According to HSE06 hybrid DFT, monoclinic SrNiN3 [C2/m] has a calculated Eg of 1.6 eV.

According to HSE06 hybrid DFT, hexagonal CePtSn [P-62m] has a calculated Eg of 0.0 eV.

At the HSE06 hybrid DFT level, Rb3AlCl6 [P21/c] shows a calculated Eg of 6.2 eV.

At the HSE06 hybrid DFT level, monoclinic Ag2As2O7 [C2/c] shows a calculated Eg of 2.2 eV.

According to HSE06 hybrid DFT, monoclinic Na3TbMo2O6 [C2/m] (remark: 4f levels left out) has a calculated Eg of 3.5 eV.

According to HSE06 hybrid DFT, tetragonal RbCaIBr2 [P4mm] has a calculated Eg of 5.1 eV.

At the r2SCAN meta-GGA level, monoclinic K3CrRh2Se6 [C2/m] shows a calculated Eg of 1.3 eV.

According to HSE06 hybrid DFT, triclinic C30H28B2N2O4 [P-1] has a calculated Eg of 3.4 eV.

According to r2SCAN meta-GGA, tetragonal CaYSn6 [P4/mmm] has a calculated Eg of 0.0 eV.

According to HSE06 hybrid DFT, monoclinic CsAcMnS4 [P21/m] has a calculated Eg of 1.3 eV.

According to r2SCAN meta-GGA, orthorhombic NbMnB3 [Cmcm] has a calculated Eg of 0.0 eV.

According to r2SCAN meta-GGA, triclinic NaBi3O2(PO4)2 [P1] has a calculated Eg of 3.9 eV.

According to HSE06 hybrid DFT, triclinic CoSn(SO4)2 [P-1] has a calculated Eg of 4.7 eV.

According to HSE06 hybrid DFT, monoclinic Sc4SiSe2S [P2/m] has a calculated Eg of 0.0 eV.

According to HSE06 hybrid DFT, TlCeTeS [R3m] has a calculated Eg of 1.9 eV.

According to HSE06 hybrid DFT, triclinic SrCu(SeO4)2 [P-1] has a calculated Eg of 4.2 eV.

At the HSE06 hybrid DFT level, K2B4O5(OH)4 [Pbcn] shows a calculated Eg of 7.0 eV.

According to HSE06 hybrid DFT, Cs2Bi2ZnSe5 [Pnma] has a calculated Eg of 2.0 eV.

At the HSE06 hybrid DFT level, TlErP2Se6 [P21] (remark: 4f levels left out) shows a calculated Eg of 2.1 eV. When TlErP2Se6 (P21) is measured, the band gap is 2.13 eV (powder, diffuse reflectance).

According to HSE06 hybrid DFT, hexagonal Ba3Rh2MoO9 [P63/mmc] has a calculated Eg of 2.4 eV.

At the HSE06 hybrid DFT level, triclinic C22H10Cl4N2 [P-1] shows a calculated Eg of 2.0 eV.

At the HSE06 hybrid DFT level, K6Co2O5 [P42/mnm] shows a calculated Eg of 2.8 eV.

At the HSE06 hybrid DFT level, tetragonal PbCePa2O8 [I-4m2] shows a calculated Eg of 1.3 eV.

According to HSE06 hybrid DFT, monoclinic Li2Sc2USe6 [C2/m] has a calculated Eg of 2.2 eV.